cubic CuAl5S8 (No. 216) by DFT (r2SCAN) → shear modulus 51 GPa, Young's modulus 130 GPa
rhombohedral W7Mo(01-12) slab (No. 166) by DFT (r2SCAN) → work function 4.8 eV
clinopyroxene MgFeSi2O6 (No. 15) by hybrid DFT (HSE06) → computed least direct gap 3.52 eV
rhombohedral Zr4CN3 (No. 166), single silver impurity atom by DFT (r2SCAN) → heat of solution of Ag 2.59 eV, heat of solution of Ag at saturation 2.59 eV, change of volume by one atom of Ag 2.6 Å³
V4GaN2 (Cmcm), (110) surface by DFT (r2SCAN) → work function 3.8 eV
Ba2LaO3 (Immm), interstitial C by DFT (r2SCAN) → binding energy of one added C atom -2.03 eV, volume that one added C atom takes up 20.1 Å³, change of the cell's net moment with one C atom added 0.00 μB
cubic Zn4B6O12Se (No. 217) by r²SCAN+rVV10 → volume 10 Å³/atom; vs observed: volume = 9.86 Å³/atom (300 K, diffraction)
cubic BaPd4Bi12(310) slab (No. 204), slab: large by the study of adsorption in BEEF-vdW (on RPBE's structures) → spread of the adsorption energy of H over BEEF-vdW's ensemble 0.08 eV
cubic Co2NbSi (No. 225) by DFT (r2SCAN) → largest atomic moment 1.41 μB, magnetisation 0.68 T, size of the spin polarisation at Fermi level 80 %, lead of parallel spins over the best other order 103 meV per magnetic atom
tetragonal BeZnSi2As4 (No. 121) by the study of doping limits (r²SCAN, against HSE06's band edges) → n-type doping limit below the conduction-band bottom -0.03 eV, p-type doping limit above the valence-band top -0.31 eV
rhombohedral LaBi3Te6 (No. 160) by hybrid DFT (HSE06) → computed least direct gap 0.99 eV, computed band gap with spin-orbit coupling 0.00 eV
ZnIn2GeP4 (I-42m) by G0W0 with spin-orbit coupling → computed band gap 1.7 eV
BiCuOS (P4/nmm) by DFT (r2SCAN) → energy of formation -0.8 eV/atom
tetragonal SrRu2Ga2C (No. 123) by DFT (r2SCAN) → density 7.56 g/cm³, energy above competing phases -23 meV/atom, cohesive energy 4.97 eV/atom, states at Fermi level 0.23 per eV per atom
monoclinic Sc2I3(100) slab (No. 12) by r²SCAN+rVV10 (remark: about 0.6 eV more on a face of like energy) → semilocal electron affinity 3.77 eV, semilocal ionisation energy 4.27 eV
Ca5Si2N6 (C2/c) by r²SCAN+rVV10 → net moment 0.0 μB/atom